First-principles data

DD-r2SCANH gives Sn3SbO4F3 in R3 a calculated band gap of 4.45 eV.

GW (G0W0@PBEsol) gives B2 RuAl in Pm-3m a calculated band gap of 0.00 eV. In the lab, RuAl (Pm-3m) shows a band gap of 0 eV (metallic, no gap).

DFT-HSE06 gives Be3SnS2Te2 in P3m1 (at 6 GPa) a calculated band gap of 0.00 eV.

PBE0 gives ScAgTe2 in P-3m1 a calculated band gap of 1.54 eV.